DFT results

Compound	Space group	Case	experiment	Theory	Volume [Å³ per atom]
GdSiO	#12	ε_[11-20] = +2%, uniaxial	-	r²SCAN	18
rock-salt AlSb	Fm-3m	-	AlSb (F-43m): volume = 28.86 Å³/atom (diffraction)	PBEsol	23
RhPt	#59	-	-	rSCAN	15
Hf6O	#162	-	-	r2SCAN-L	19
RbCa4P2As	#123	-	-	LDA	32
Li3AgCl4	#121	-	-	MACE-MPA-0 (machine-learned potential)	23
AuSb2	#58	-	AuSb2 (Fm-3m): volume = 24.57 Å³/atom (diffraction)	AM05	26
NiCuTe	#216	under biaxial strain of -1% in the (001) plane	-	LDA	16